First-principles data

Within MN12-SX, Mg2SSe (R-3m) is found to have a calculated smallest direct gap of 4.178 eV.
the silver indium telluride AgInTe<sub>2</sub> (I-42m) was studied in PBEsol, where its formation energy equals -0.14 eV per atom. Experiment gives AgInTe2 (I-42d) a formation enthalpy of -115.1 kJ/mol, or -0.2982 eV/atom (powder, 298 K, solid-state EMF at 420-489 K).